Simulation summary

## Ag3Cu (P4/mmm)
r2SCAN results
unit-cell parameter a: 2.859 Å
c: 7.755 Å
mass per unit volume: 10.14 g/cm³
mean nearest-neighbour distance: 2.731 Å
shortest nearest-neighbor distance: 2.688 Å

## L12 TiPd3 (Pm-3m), Ta substituting for Ti, 1 in 8
r2SCAN results
unit-cell parameter a: 3.899 Å
doped-site bond distance d_avg, averaged over the 12 nearest neighbours: 2.756 Å
relative variation of the volume per atom: 0.474 %

## Fe5Al6 (C2/m), manganese incorporated on the iron sublattice (Mn(Fe)) (8-fold site), site fraction 1/15
PBEsol results
unit-cell parameter a: 7.022 Å
unit-cell edge length b: 11.94 Å
c: 4.007 Å
doped-site bond distance d_avg, averaged over the 8 nearest neighbours: 2.529 Å
relative variation of the volume per atom: 0.111 %

## BaVO3Cl (Pnma), selenium incorporated on the chlorine sublattice (Se(Cl)), site fraction 1/8
HSE06 results
unit-cell parameter a: 10.60 Å
unit-cell edge length b: 5.259 Å
c: 7.469 Å
doped-site bond distance d_avg, averaged over the 6 nearest neighbours: 3.148 Å
relative variation of the volume per atom: 0.897 %

## Pt9Pd2Sb (P4/mmm), silver incorporated on the palladium sublattice (Ag(Pd)), site fraction 1/8
r2SCAN results
unit-cell parameter a: 4.006 Å
c: 11.71 Å
doped-site bond distance d_avg, averaged over the 12 nearest neighbours: 2.810 Å
relative variation of the volume per atom: 0.270 %

## Hg2Zn2SeTe3 (R3m), arsenic incorporated on the selenium sublattice (As(Se)), site fraction 1/4
r2SCAN results
unit-cell parameter a: 4.367 Å
c: 43.85 Å
doped-site bond distance d_avg, averaged over the 4 nearest neighbours: 2.443 Å
relative variation of the volume per atom: -0.796 %

## Mg2CdZnTe4 (Cm), As substituting for Te (next to 2 Cd, 1 Mg and 1 Zn), 1 in 16
PBEsol results
unit-cell parameter a: 16.68 Å
unit-cell edge length b: 4.409 Å
c: 7.793 Å
doped-site bond distance d_avg, averaged over the 4 nearest neighbours: 2.559 Å
relative variation of the volume per atom: -1.535 %

## TaMoReS6, 2D form
r2SCAN results
unit-cell parameter a: 3.205 Å
unit-cell edge length b: 16.63 Å
distance between the outermost atomic planes: 3.153 Å

## stannite-type Cu2HgSiTe4, gallium incorporated on the mercury sublattice (Ga(Hg)), site fraction 1/5
r2SCAN results
unit-cell parameter a: 6.141 Å
c: 11.85 Å
doped-site bond distance d_avg, averaged over the 4 nearest neighbours: 2.742 Å
relative variation of the volume per atom: -0.215 %

## Co4Pd3Ni3 (P3m1), copper incorporated on the nickel sublattice (Cu(Ni)) (next to 9 Ni and 3 Pd), dopant: Cu, 11.1%
r2SCAN results
unit-cell parameter a: 2.603 Å
c: 20.76 Å
doped-site bond distance d_avg, averaged over the 12 nearest neighbours: 2.584 Å
relative variation of the volume per atom: 0.142 %

## H2MnSeO5 (C2/c)
r2SCAN results
remark: not the ground state
unit-cell parameter a: 7.094 Å
unit-cell edge length b: 8.258 Å
c: 7.863 Å

## CaLaPd5P2 (P4/mmm), Sr substituting for Ca, 1 in 4
r2SCAN results
unit-cell parameter a: 4.240 Å
c: 8.760 Å
doped-site bond distance d_avg, averaged over the 12 nearest neighbours: 3.008 Å
relative variation of the volume per atom: 1.022 %

## SrAlSiN3 (P21), sulfur incorporated on the nitrogen sublattice (S(N)) (next to 1 Al and 2 Si), site fraction 1/24
r2SCAN results
unit-cell parameter a: 5.773 Å
unit-cell edge length b: 5.216 Å
c: 5.738 Å
doped-site bond distance d_avg, averaged over the 3 nearest neighbours: 2.221 Å
relative variation of the volume per atom: 2.676 %

## alpha-Sn (Fd-3m), Lu substituting for Sn, 12.5% Lu
r2SCAN results
unit-cell parameter a: 6.678 Å
doped-site bond distance d_avg, averaged over the 4 nearest neighbours: 2.965 Å
relative variation of the volume per atom: 5.202 %

## tetragonal SiS2 (I-42d)
HSE06 results
unit-cell parameter a: 5.594 Å
c: 8.668 Å
lab value: a = 5.42, c = 8.718 Å (X-ray diffraction)

## Cu4ZnSn (F-43m), Ga substituting for Sn, 1 in 4
r2SCAN results
unit-cell parameter a: 6.880 Å
doped-site bond distance d_avg, averaged over the 16 nearest neighbours: 2.827 Å
relative variation of the volume per atom: -1.337 %

## Zr2Pd4ZnAl (P-3m1)
r2SCAN results
unit-cell parameter a: 4.282 Å
c: 8.570 Å
mass per unit volume: 8.547 g/cm³
mean nearest-neighbour distance: 2.644 Å
shortest nearest-neighbor distance: 2.579 Å

## MgLaAg (P-62m)
r2SCAN results
unit-cell parameter a: 7.854 Å
c: 4.409 Å
mass per unit volume: 5.733 g/cm³
mean nearest-neighbour distance: 3.037 Å
mean bond length at the La site for 11-fold coordination: 3.420 Å
lab value: a = 7.888 Å (ZrNiAl type)

## Fe8Co2Si (C2/m)
PBEsol results
unit-cell parameter a: 14.21 Å
unit-cell edge length b: 2.812 Å
c: 6.191 Å
mass per unit volume: 8.250 g/cm³
mean nearest-neighbour distance: 2.406 Å
interaxial angle β in the conventional cell: 105.3 °

## ZrTi5C6 (C2/m)
r2SCAN results
unit-cell parameter a: 5.390 Å
unit-cell edge length b: 9.335 Å
c: 5.391 Å
mass per unit volume: 5.229 g/cm³
mean nearest-neighbour distance: 2.161 Å
interaxial angle β in the conventional cell: 109.5 °

## La2RuIr3 (P63/mmc)
r2SCAN results
unit-cell parameter a: 5.453 Å
c: 8.842 Å

## Hf2CuAs4 (P-4m2), silver incorporated on the copper sublattice (Ag(Cu)), site fraction 1/4
r2SCAN results
unit-cell parameter a: 3.732 Å
c: 9.355 Å
doped-site bond distance d_avg, averaged over the 4 nearest neighbours: 2.540 Å
relative variation of the volume per atom: 2.075 %

## Zr2PdNi3Al2 (P3m1)
r2SCAN results
unit-cell parameter a: 4.121 Å
c: 8.240 Å

## Sc4Sb3S (Cmmm)
r2SCAN results
unit-cell parameter a: 8.128 Å
unit-cell edge length b: 11.45 Å
c: 4.042 Å
mass per unit volume: 5.094 g/cm³
mean nearest-neighbour distance: 2.819 Å
mean bond length at the Sb site for 6-fold coordination: 2.894 Å

## Sc4GaC2Sb (P-6m2)
r2SCAN results
unit-cell parameter a: 3.366 Å
c: 14.36 Å
mass per unit volume: 4.659 g/cm³
mean nearest-neighbour distance: 2.480 Å
shortest nearest-neighbor distance: 2.264 Å

## Nb3Mo3AgAl (R3)
r2SCAN results
unit-cell parameter a: 7.217 Å
c: 8.792 Å

## SrAcFeO4 (I4mm), Sn substituting for Fe, 1 in 5
r2SCAN results
unit-cell parameter a: 3.952 Å
c: 13.01 Å
doped-site bond distance d_avg, averaged over the 4 nearest neighbours: 2.012 Å
relative variation of the volume per atom: 2.531 %

## YNi3Cu9 (P-1), palladium incorporated on the nickel sublattice (Pd(Ni)) (next to 8 Cu and 2 Ni), site fraction 1/6
r2SCAN results
unit-cell parameter a: 4.835 Å
unit-cell edge length b: 6.330 Å
c: 6.320 Å
doped-site bond distance d_avg, averaged over the 10 nearest neighbours: 2.531 Å
relative variation of the volume per atom: 2.020 %

## D022 vanadium trialuminide, iridium incorporated on the vanadium sublattice (Ir(V)), site fraction 1/9
r2SCAN results
unit-cell parameter a: 3.764 Å
c: 8.161 Å
doped-site bond distance d_avg, averaged over the 12 nearest neighbours: 2.739 Å
relative variation of the volume per atom: 0.096 %

## Sn3Te (P4/mmm)
r2SCAN results
unit-cell parameter a: 4.389 Å
c: 6.229 Å

## BaH4O2I2 (C2/c)
HSE06 results
unit-cell parameter a: 11.20 Å
unit-cell edge length b: 7.648 Å
c: 8.702 Å

## ZnC4H2O4 (C2/c), phosphorus incorporated on the carbon sublattice (P(C)) (next to 1 H), dopant: P, 12.5%
PBEsol results
unit-cell parameter a: 7.190 Å
unit-cell edge length b: 6.599 Å
c: 13.77 Å
mean distance between the dopant and the closest atom: 1.418 Å
relative variation of the volume per atom: 3.569 %